Calculated properties

We ran OFR2 on Al1 Mg1 Sc1 [Imma, No. 74] and found that its mean atomic volume is 20.0 Å³/atom. When YVO4 (I41/amd) is measured, the volume is 13.28 Å³/atom (diffraction). When YVO4 [Cmcm] is calculated with SG4, the mean atomic volume is 14.8 Å³/atom. We ran r2SCAN+rVV10 on Ag3 N1 O3 Se1 [R3c, No. 161] and found that its mean atomic volume is 14.5 Å³/atom. Experimentally, Mg3La (Fm-3m) has a volume of 26.29 Å³/atom (diffraction). We ran PBEsol on Mg3La [Pm-3m] and found that its mean atomic volume is 27.2 Å³/atom.